Within SevenNet-0 (machine-learned potential), Ir₈Ni intermetallic in I4/mmm is found to have an incompressibility of 318 GPa. Within EAM (force field), Ti₂CuNiAl₁₀ intermetallic in Pm is found to have an incompressibility of 76 GPa. CrFe₃Ir₄ intermetallic in I4/mmm was studied in PET-OMat-S (machine-learned potential), where its incompressibility equals 237 GPa. Ag₈Cu intermetallic in C2/m was studied in EAM (force field), where its incompressibility equals 109 GPa. TiWSi4 in C2/m was studied in PET-OMat-S (machine-learned potential), where its incompressibility equals 130 GPa. Cs₂CuMnCl₆ (cesium copper manganese chloride) in I4/mmm was studied in SevenNet-0 (machine-learned potential), where its incompressibility equals 16 GPa. PbRuO₃ (lead ruthenium oxide) in P2₁/m was studied in rVV10, where its incompressibility equals 98 GPa. Experiment gives PbRuO3 (orthorhombic perovskite Pbnm, Pnma) a bulk modulus of 189.8 GPa (powder, 300 K, synchrotron XRD in diamond anvil cell). Within PET-OMAD-S (machine-learned potential), Y₂ScAu₂ intermetallic in P4/mbm is found to have an incompressibility of 80 GPa. Hf2SiGe in P4/mmm was studied in AM05, where its incompressibility equals 128 GPa. Within PET-MAD-S 1.6 (machine-learned potential), GaN (gallium(III) nitride) is found to have an incompressibility of 189 GPa. In the lab, it shows a bulk modulus of 187 GPa (wurtzite, high-pressure X-ray diffraction). Within GGA-PBEsol, CsHg2GaTe4 in I222 is found to have an incompressibility of 14 GPa. ordered CuAl₀.₂₅Ga₀.₇₅Te₂ in C2 was studied in SevenNet-0 (machine-learned potential), where its incompressibility equals 48 GPa. Ba₄SbTe₂Cl in I4/mmm was studied in GGA-PBEsol, where its incompressibility equals 29 GPa. Rb₃Te₂Se in P3 was studied in SevenNet-0+D3(BJ) (machine-learned potential) (remark: doubtful: it relaxed to a cell whose proportions differ from the given one's by over 8%), where its incompressibility equals 20 GPa. Ca2AuO2Br in R-3m was studied in GGA-PBEsol, where its incompressibility equals 62 GPa. Within GGA-PBEsol, Ta₄Ga₂N (tantalum gallium nitride) in Pbam is found to have an incompressibility of 212 GPa.